Computed values

Task: estimate the PBEsol result for ordered Ti0.5Zr0.5 in Pmmn.
Answer: cell volume per atom 19.6 A^3/atom

Task: estimate the r²SCAN result for PdNiSi in P-62m.
Answer: cell volume per atom 12.5 A^3/atom

Q: What does PBE give for ordered Hf0.25Ti0.75O2 in Immm?
A: The cell volume per atom is 11.1 A^3/atom.

Task: estimate the r2SCAN+D3(BJ) result for ZrNCl in R-3m.
Answer: cell volume per atom 17.2 A^3/atom
When it is measured, the volume is 17.29 Å³/atom (diffraction).

Task: estimate the PBE result for KI in Fm-3m.
Answer: cell volume per atom 46.4 A^3/atom
Experiment gives it a volume of 43.78 Å³/atom (diffraction).

Q: What does PET-OMat-S (machine-learned potential) give for Al3PAs2 in P3m1?
A: The cell volume per atom is 22.6 A^3/atom.

Task: estimate the rev-vdW-DF2 result for B1 InP.
Answer: cell volume per atom 21.4 A^3/atom
Measurements on InP (F-43m) find a volume of 25.41 Å³/atom (diffraction).

Q: What does PBEsol give for VMoC in I-4m2?
A: The cell volume per atom is 11.6 A^3/atom.

Task: estimate the PET-OMat-S (machine-learned potential) result for RuCoSi2 in P21.
Answer: cell volume per atom 12.1 A^3/atom

Q: What does EAM (force field) give for hcp Ag?
A: The cell volume per atom is 17.0 A^3/atom.
When it is measured, the volume is 17.81 Å³/atom (diffraction).

Task: estimate the r²SCAN result for LaSiGeTaO8 in I-4m2.
Answer: cell volume per atom 12.2 A^3/atom

Q: What does PBEsol give for Cd2SnGeO6 in R3?
A: The cell volume per atom is 11.4 A^3/atom.

Q: What does r²SCAN give for Mg2SnSiO6 in R3?
A: The cell volume per atom is 9.9 A^3/atom.

Q: What does PET-MAD-S 1.6 (machine-learned potential) give for ordered Hf0.5Zr0.5Si in P21/m?
A: The cell volume per atom is 17.3 A^3/atom.

Task: estimate the rigid-ion Morse (force field) result for MgZnSi2O6 in R3.
Answer: cell volume per atom 9.2 A^3/atom

Q: What does LDA give for spinel Ge3N4?
A: The cell volume per atom is 9.6 A^3/atom.